Calculated properties

Compound & Symmetry & System & measured & Method & Remark & Result \\
\hline
GeBiSbS4 & - & two-dimensional (2D) nanosheet, +1% in-plane uniaxial strain perpendicular to the shortest lattice vector & - & vdW-DF & - & theoretical band gap 0.00 eV \\
TaNbN2 & P3m1 & on the lattice of TaWN2 & - & DFT-r2SCAN & - & density of states within about 0.2 eV of the Fermi level 0.200 states/eV per atom; mean Fermi velocity 2.656 10⁵ m/s \\
Au & I4/mmm, No. 139 & - & Au (Fm-3m): volume = 16.96 Å³/atom (diffraction) & DFT-PBE & - & volume 18.4 Å³/atom \\
WTa & Cmmm, No. 65 & under uniaxial strain of +3% in the [100] direction & - & EAM (force field) & without LO-TO splitting & top optical phonon 195 cm-1 \\